DFT results

r2SCAN meta-GGA gives La4Zr (R-3m) (at 2 GPa) an atomic volume of 31.0 Å^3/atom.
DFT-LDA predicts that CrTe2 (Cmcm) has an atomic volume of 23.6 Å^3/atom.
DFT (PBEsol) predicts that AgNiYZn (R3m) has an atomic volume of 17.8 Å^3/atom.
HSE06 hybrid DFT predicts that AlSb (F-43m) (-1% uniaxial strain along [110]) has an atomic volume of 29.2 Å^3/atom. Measurements on unstrained AlSb (F-43m) find a volume of 28.86 Å³/atom (diffraction).
r²SCAN+rVV10 predicts that Ni3S (Cmcm) has an atomic volume of 11.5 Å^3/atom.
DFT-LDA gives GePd (P213) an atomic volume of 15.1 Å^3/atom. In experiments on GePd (Pnma), the volume is 15.75 Å³/atom (diffraction).
DFT (PBEsol) predicts that MnPt4 (I4/m) has an atomic volume of 14.7 Å^3/atom.
DFT-LDA gives BiInS3 (Cmc21) an atomic volume of 25.5 Å^3/atom.